Computed values

DFT-r2SCAN predicts that Li2CaMgAl2N4 [P-1] has a G of 89 GPa and a Young modulus of 211 GPa. DFT-r2SCAN predicts that Ca2Zr3O8 [C2/m] has a ΔEf of -3.57 eV atom⁻¹. HSEsol predicts that CuMg30BSe32 [C2] has a calculated band gap of 2.54 eV. DFT-r2SCAN predicts that Y2CoGe4 [Amm2] has a net magnetic moment μ of 0.00 μ_B/atom. r²SCAN+rVV10 predicts that Sc5N4(10-17) [R-3m] has a WF of 2.90 eV. DFT-PBEsol predicts that CeCoGa(001) [C2/m] (non-spin-polarized) has a specific surface energy of 1.27 J/m^2. DFT-HSE06 gives CoAl3O6 [Ia-3] a calculated Eg^dir of 4.42 eV, a mass density of 4.50 g/cm^3 and an energy relative to competing phases of 53 meV/atom. DFT-HSE06 predicts that LuBeAlO4 [Pnma] has a ΔEf of -3.26 eV atom⁻¹. DFT-HSE06 gives cinnabar (HgS) [P3121] a calculated Eg^dir of 2.26 eV and a calculated SOC-corrected band gap of 2.20 eV. Experimentally, it has a band gap of 2.27 eV (roughly, an optical gap, at an unstated temperature) and a band gap of 2.0 eV (hexagonal, 300 K). DFT-r2SCAN predicts that NbRh4Ga3 [Pmmm] has a net magnetic moment μ of 0.00 μ_B/atom. r²SCAN+rVV10 predicts that the (100) surface of Y2MgPo4 [Pnma] has a VBM depth below vacuum of 5.59 eV. DFT-r2SCAN predicts that Y3BiO6 [P-1] (remark: without LO-TO splitting) has a highest phonon wavenumber at q = 0 (without LO–TO splitting) of 582 cm^-1.